- In5Sb3S3 (space group Pmm2), in the In5Sb3Se3 lattice: r²SCAN (remark: without LO-TO splitting) highest phonon wavenumber at q = 0 (without LO–TO splitting) 363 cm^-1
- ZrRu2Zn (space group P4/mmm): HSE06 (remark: without LO-TO splitting) highest phonon wavenumber at q = 0 (without LO–TO splitting) 235 cm^-1
- Nb2AlC (space group R-3m), -1.5% equibiaxial strain in (0001): PBEsol (remark: without LO-TO splitting) highest phonon wavenumber at q = 0 (without LO–TO splitting) 681 cm^-1
- Ga3Al2N2As3 (space group R3m), in the Ga3Al2N2P3 lattice: r²SCAN (remark: without LO-TO splitting) highest phonon wavenumber at q = 0 (without LO–TO splitting) 740 cm^-1
- SrSb2Sc2O7 (space group R32): r²SCAN (remark: without LO-TO splitting) highest phonon wavenumber at q = 0 (without LO–TO splitting) 811 cm^-1
- AuGa5 (space group P-62m): HSE06 (remark: doubtful: it relaxed to a cell whose proportions differ from the given one's by over 8%; without LO-TO splitting) highest phonon wavenumber at q = 0 (without LO–TO splitting) 151 cm^-1
- Ta2NbN3 (space group Ima2): PET-OMat-S (machine-learned potential) (remark: without LO-TO splitting) highest phonon wavenumber at q = 0 (without LO–TO splitting) 669 cm^-1
- TiCoSi (space group P-62m), +1.2% [11-20] uniaxial strain: PBEsol (remark: without LO-TO splitting) highest phonon wavenumber at q = 0 (without LO–TO splitting) 448 cm^-1
- AlB2N2P (space group I-4m2), P = 5 GPa: PBEsol (remark: without LO-TO splitting) highest phonon wavenumber at q = 0 (without LO–TO splitting) 955 cm^-1
- MoNi3 (space group P63/mmc): EAM (force field) (remark: without LO-TO splitting) highest phonon wavenumber at q = 0 (without LO–TO splitting) 288 cm^-1
- PbB2HfSe6 (space group R-3): r²SCAN (remark: without LO-TO splitting) highest phonon wavenumber at q = 0 (without LO–TO splitting) 713 cm^-1
- ordered Ca2NCl0.5I0.5 (space group R-3m): LDA (remark: without LO-TO splitting) highest phonon wavenumber at q = 0 (without LO–TO splitting) 503 cm^-1
- Si5C (space group P3m1), ε_biax = +1.6% in the (0001) plane, all other strains zero: r²SCAN (remark: without LO-TO splitting) highest phonon wavenumber at q = 0 (without LO–TO splitting) 728 cm^-1
- TiTaGaC (space group P-3m1): r²SCAN (remark: without LO-TO splitting) highest phonon wavenumber at q = 0 (without LO–TO splitting) 682 cm^-1
- ordered In0.5Al0.5P (space group I-42d), +1.5% equibiaxial strain in (001): HISS+SOC (remark: without LO-TO splitting) highest phonon wavenumber at q = 0 (without LO–TO splitting) 443 cm^-1
- tetragonal zircon bismuth vanadate: PBEsol (remark: without LO-TO splitting) highest phonon wavenumber at q = 0 (without LO–TO splitting) 862 cm^-1; vs observed: highest zone-centre phonon 858 cm⁻¹ (Raman)